Compound  Symmetry  System  Method  Remark  Result  measured
c-BN  -  pressurized to 6 GPa  PBEsol  -  mean atomic volume 5.8 Å^3/atom  BN (F-43m) at ambient pressure: volume 5.91 Å³/atom (diffraction)
Be  P63/mmc  -1.2% uniaxial strain along [0001]  PBEsol  -  ρλ product along [001] 23.65 10⁻¹⁶ Ω m²; strain energy 1.482 meV atom⁻¹; longitudinal stress in uniaxial tension (+) or compression (−) -4.767 GPa  -
CaS  Fm-3m  lattice fixed to that of SrS  PBEsol  -  mean NN distance 2.989 Å; avg. NN distance at the Ca site (6 neighbors) 2.989 Å  -
rorisite (CaClF)  -  (001) biaxial strain, ε = +3%  PBEsol  -  m_e* 0.64 m0  -
epsilon-H2Hf  I4/mmm  -  PET-OMAD-S (machine-learned potential)  -  incompressibility 155 GPa  -
Al2AsInSb2  I-4m2  -  PBEsol  -  mean atomic volume 28.6 Å^3/atom  -
Mg2GeO4  Fd-3m  +2.25% biaxial strain in the (001) plane  PBEsol  -  mean atomic volume 10.3 Å^3/atom  unstrained Mg2GeO4 (Fd-3m): volume 10.01 Å³/atom (diffraction)
AgCuAl3  P3m1  -  r2SCAN  -  incompressibility 104 GPa  -
C2SiSn  P-4m2  -  PBEsol  -  incompressibility 175 GPa  -
Zn3CdS4  P-43m  -  PBEsol  -  mean atomic volume 20.5 Å^3/atom  -
La2O2Te  I4/mmm  (001) biaxial strain, ε = +3%  PBEsol  -  strain component in the direction normal to (001) -2.468 %  -
Cd4SeTe3  P-4m2  -  PET-OMAD-S (machine-learned potential)  -  mean atomic volume 32.6 Å^3/atom  -
8H-CSi  -  P63mc starting geometry (form 1)  r2SCAN  doubtful: it includes the strain energy of another functional's geometry  ΔH_f -0.36 eV atom⁻¹  CSi (3C, F-43m): formation enthalpy -66.9 kJ/mol (300 K)
KLiTe  P4/nmm  -  PBEsol  -  unit-cell parameter a 4.779 Å; lattice parameter c 7.651 Å; mass per unit volume 3.301 g/cm³; mean NN distance 3.058 Å  a = 4.839 Å (Guinier X-ray powder diffraction)
GeC  R-3m  -  GFN1-xTB (tight binding)  -  calculated E_g^dir 1.332 eV  -
NiRu  P4/mmm  -  PBE  -  ρλ product along [001] 4.631 10⁻¹⁶ Ω m²  -